DFT results

orthorhombic intermetallic LuZrNbAl [#25] by DFT (PBE) → average DOS within approximately ±0.2 eV of the Fermi level 1.325 states/eV per atom, mean Fermi velocity ⟨vF⟩ 2.553 10⁵ m/s
SnSiO4 [Pc], +2% uniaxial strain along [010] by DFT (r2SCAN) → effective mass of electrons 0.57 m_e
hexagonal TaSe2 (tantalum diselenide) [#194], (0001) biaxial strain, ε∥ = +1.5%, ε⊥ = 0 by PBE+D3(BJ) → average nearest-neighbor distance ⟨dNN⟩ 2.608 Å, shortest Se–neighbor distance in the first coordination shell 2.608 Å, longest Se bond length in the first coordination shell 2.608 Å
VRh2Sn [I4/mmm], +1% biaxial strain in the (001) plane, other dimensions held by PET-OMat-S (machine-learned potential) → strain energy Es 3.860 meV per atom, mean in-plane stress (negative in compression) 3.887 GPa
rhombohedral Mo6NiS8 (molybdenum nickel sulfide) [#148] by DFT (LDA) → net magnetic moment μ 0.01 Bohr magnetons per atom
rhombohedral Hf4C3N [#166], -2.4% (11-20) biaxial strain by DFT (PBEsol) → average DOS within approximately ±0.2 eV of the Fermi level 0.145 states/eV per atom, mean in-plane stress (negative in compression) -15.47 GPa
trigonal TaSi4C5 [#156] by MACE-MPA-0 (machine-learned potential) (remark: without LO-TO splitting) → ω_max(Γ) 819 cm^-1
KFeF3 [P4/mmm] by optB88-vdW → net magnetic moment μ 0.00 Bohr magnetons per atom
tetragonal intermetallic PdCuIn4 [#97] by DFT (PBE) → mass density 8.463 g cm⁻³, average nearest-neighbor distance ⟨dNN⟩ 2.822 Å, lattice parameter a 6.726 Å, lattice constant c 5.459 Å, average distance from the Pd site to its 10 nearest neighbors 2.841 Å
tetragonal Pb2HfTiO6 (lead hafnium titanium oxide) [#99] by DFT (PBEsol) (remark: without LO-TO splitting) → ω_max(Γ) 771 cm^-1
B1 scandium nitride by r2SCAN+rVV10 → Hill-averaged Poisson ratio 0.187, isotropic aggregate VP 10.18 km s⁻¹, speed of sound (shear waves, polycrystal) 6.317 km s⁻¹, Debye temperature from elastic constants 921.6 K; vs lab value: Debye temperature 721 K
orthorhombic intermetallic TbCo2Ni3 [#65], -2% (100) biaxial strain by DFT (PBEsol) → lattice parameter a 4.781 Å, lattice constant b 8.274 Å, lattice constant c 3.841 Å, mass density 9.897 g cm⁻³, average nearest-neighbor distance ⟨dNN⟩ 2.427 Å, shortest Tb–neighbor distance in the first coordination shell 2.746 Å
CuPt-ordered In2AsSb [R3m], -0.8% biaxial strain in the (11-20) plane by DFT (PBEsol) → average volume per atom 31.1 Å³ per atom
monoclinic ordered GeS0.5Te0.5 [#6], -1.6% (100) biaxial strain by PET-OMat-S (machine-learned potential) → strain energy Es 1.572 meV per atom, mean in-plane stress (negative in compression) -0.418 GPa
cubic lead zirconate [#221] by DFT (r2SCAN) → Hill-averaged shear modulus GH 85.16 GPa, polycrystalline Young's modulus (Hill) 219.0 GPa, stiffness matrix element C11 323.8 GPa, stiffness matrix element C12 94.02 GPa, stiffness matrix element C44 69.59 GPa; vs lab value: C11 212.3 GPa (cubic perovskite, single crystal, paraelectric phase, about 151 K above the antiferroelectric transition, Brillouin light scattering), C44 71.3 GPa (cubic perovskite, single crystal, paraelectric phase, about 151 K above the antiferroelectric transition, Brillouin light scattering)
trigonal AgLiClBr [#156], +2% (10-10) biaxial strain by DFT (PBE) → softest optical mode frequency at q = 0 (negative if unstable) 40.06 cm^-1
triclinic LuAg2GaO4 (lutetium silver gallium oxide) [#2], P-1 ordered phase by DFT (r2SCAN) → effective mass of electrons 0.41 m_e
Al2BN3, ultrathin sheet, biaxial strain ε∥ = +2% by DFT (PBEsol) (remark: without LO-TO splitting) → ω_max(Γ) 1046 cm^-1
orthorhombic YIn3N4 (yttrium indium nitride) [#47] by DFT (PBEsol) → mass density 7.798 g cm⁻³, average nearest-neighbor distance ⟨dNN⟩ 2.333 Å, lattice parameter a 3.337 Å, lattice constant b 4.751 Å, lattice constant c 6.574 Å, average distance from the In site to its 6 nearest neighbors 2.348 Å
orthorhombic VCoSi (vanadium cobalt silicide) [#62], -2% (100) biaxial strain by DFT (PBE) → average DOS within approximately ±0.4 eV of the Fermi level 0.724 states/eV per atom, strain energy Es 12.44 meV per atom, mean in-plane stress (negative in compression) -8.310 GPa
orthorhombic NdGeSi [#74], -4.5% (001) biaxial strain by DFT (PBE) → largest local magnetic moment (spin contribution) 3.053 μB, mean in-plane stress (negative in compression) -3.813 GPa
In2SeS [P-6m2], P-6m2 order with 0% unlike pairs by r2SCAN+rVV10 (remark: doubtful: it includes the strain energy of another functional's geometry) → relative energy vs. the P-6m2 ordering with 33% heteroatomic pairs -0.441 meV per atom
rhombohedral intermetallic Co3PdNi3 [#146] by revPBE → average volume per atom 11.8 Å³ per atom
Mg3ZnS2Se2 [I4/mmm], +2.25% uniaxial strain along [100] by DFT (PBE) (remark: doubtful: the gap is so narrow that the bands may be inverted) → hole effective mass (harmonic mean over directions) 0.428 m_e
trigonal BaNi2Si2O8 [#164] by PBE+U → average volume per atom 15.9 Å³ per atom
zinc-blende GaN [F-43m], +0.8% biaxial strain in the (001) plane by GW (G0W0@PBE) → calculated smallest direct gap 2.808 eV; vs lab value: unstrained GaN (sphalerite, F-43m): band gap 3.27 eV
MnCdCl4 (manganese cadmium chloride), ultrathin sheet by DFT (PBE) → electron affinity (EA) 4.30 eV
delta′-Ti2N [I41/amd], +1% biaxial strain in the (001) plane by DFT (PBEsol) → average volume per atom 12.5 Å³ per atom; vs lab value: unstrained Ti2N (I41/amd): volume 12.58 Å³/atom (diffraction)
BaSrZr2O6 [Pmm2], +2.4% uniaxial strain along [001], other dimensions held by DFT (LDA) → strain energy Es 5.793 meV per atom, uniaxial stress σ (positive in tension) 5.443 GPa
rhombohedral CdMnO2 (cadmium manganese oxide) [#166], under 10 GPa pressure by DFT (PBE) → volumetric strain -5.953 %
tetragonal Ca2Ni6P5 (calcium nickel phosphide) [#139], under 4 GPa pressure by revPBE → average DOS within approximately ±0.4 eV of the Fermi level 0.538 states/eV per atom
WS2 (tungsten disulfide), ultrathin sheet, biaxial strain ε∥ = +1.5% by Stillinger-Weber (force field) → softest optical mode frequency at q = 0 (negative if unstable) 276.2 cm^-1